DFT results

HSE06+D3 predicts that olivine lithium nickel phosphate (remark: D3 may have made this false) has a volume of 10 Å³ per atom. Experimentally, it has a volume of 9.81 Å³/atom (diffraction). rVV10 predicts that KOs2O6 (Fd-3m) has a volume of 15 Å³ per atom. Experimentally, it has a volume of 14.25 Å³/atom (diffraction).